Calculated properties

crystal, symmetry, system, method, remark, maximum zone-center phonon frequency (no LO-TO splitting) [cm⁻¹], expt.
LaNiBi2, "P4/nmm, no. 129", using the LaPdBi2 cell parameters, PBEsol, without LO-TO splitting, 147, -
rutile GeO2, P42/mnm, +4.5% shear strain between [001] and [110], vdW-DF-C09, without LO-TO splitting, 812, "unstrained GeO2 (rutile-type, P42/mnm): highest zone-centre phonon 873 cm⁻¹ (300 K, micro-Raman spectroscopy)"
KAg3ZrSe4, P-43m, -, r2SCAN, without LO-TO splitting, 283, -
D03 Fe3Ge, -, uniaxial strain ε = +2.4% along [111], MACE-MPA-0 (machine-learned potential), without LO-TO splitting, 246, -
B3N2Sb, "P3m1, no. 156", -, MACE-MPA-0 (machine-learned potential), without LO-TO splitting, 931, -
Fr5CuO2Po, "P4/mmm, no. 123", uniaxial strain ε = +1.5% along [110], r2SCAN, without LO-TO splitting, 601, -
ScTaAl4, "F-43m, no. 216", -, PBEsol, without LO-TO splitting, 531, -
TaNb4Mo, Cmmm, +1% uniaxial strain along [100], r2SCAN, without LO-TO splitting, 230, -
C49 TiSi2, "Cmcm, no. 63", -, vdW-DF2, without LO-TO splitting, 426, -
WCo2, Fd-3m, on the lattice of TaCo2, SevenNet-0 (machine-learned potential), without LO-TO splitting, 388, -
MgZrGa2, P4/mmm, -, MACE-MPA-0 (machine-learned potential), without LO-TO splitting, 268, -
Al3B2As5, "R3m, no. 160", under biaxial strain of +2.4% in the (10-10) plane, r2SCAN, without LO-TO splitting, 634, -
B20 NiSi, -, under biaxial strain of -3% in the (001) plane, PBEsol, without LO-TO splitting, 401, "NiSi (Pnma): highest zone-centre phonon 398 cm⁻¹ (film, Raman scattering at room temperature)"
Ga7NAs6, R3, -, PET-OMat-S (machine-learned potential), without LO-TO splitting, 477, -
In3GaSb2As2, "P3m1, no. 156", -, PET-MAD-S 1.6 (machine-learned potential), without LO-TO splitting, 240, -
Cs2KOBr, "P4/mmm, no. 123", -, PBEsol, without LO-TO splitting, 239, -
Ti3Cu2Al, "P4/mmm, no. 123", -, PET-OMat-S (machine-learned potential), without LO-TO splitting, 314, -
Cr2Ni, "Fmmm, no. 69", -, HSEsol, without LO-TO splitting, 354, -
Ga5P3Sb2, "I-4m2, no. 119", -, BEEF-vdW, without LO-TO splitting, 336, -
Ge2STe3, "Cm, no. 8", under biaxial strain of +0.8% in the (001) plane, rVV10, doubtful: a label or description may not fit the structure that was computed; without LO-TO splitting, 339, -
RbNaTeCl6, "P312, no. 149", uniaxial strain ε = -3.6% along [1-100], r2SCAN+D3(BJ), without LO-TO splitting, 282, -
MgHfPtZn, "F-43m, no. 216", "(001) biaxial strain, ε_∥ = +1.5%, ε_⊥ = 0", HSE12s, without LO-TO splitting, 261, -
Rh2CuAl, "I4/mmm, no. 139", using the Pt2CuAl cell parameters, HSE06, without LO-TO splitting, 254, -
Ga3AlAsN3, "Pm, no. 6", -, MACE-MPA-0 (machine-learned potential), without LO-TO splitting, 563, -
MoCo, P4/mmm, on the lattice of MoIr, HSE06, without LO-TO splitting, 220, -
LaIr2B2N, "I4/mmm, no. 139", -, PBEsol, without LO-TO splitting, 1116, -
W2C, "I4/mcm, no. 140", -, r2SCAN, without LO-TO splitting, 644, -
Sc2ZnO4, "R3m, no. 160", -, rigid-ion Morse (force field), without LO-TO splitting, 882, -
2H-SiC, -, under biaxial strain of -1.5% in the (11-20) plane, PBEsol, without LO-TO splitting, 857, "unstrained SiC (3-layer polytype, F-43m): highest zone-centre phonon 795 cm⁻¹ (Raman)"
WRh7, "Fm-3m, no. 225", -, HSE06, without LO-TO splitting, 253, -
Ta2NbCN2, "Pm, no. 6", shear strain of +4.5% between the [100] and [010] directions, PET-OMat-S (machine-learned potential), without LO-TO splitting, 712, -
Ta2NbWRu2, "Cmmm, no. 65", uniaxial strain ε = +3% along [001], HSE06, without LO-TO splitting, 240, -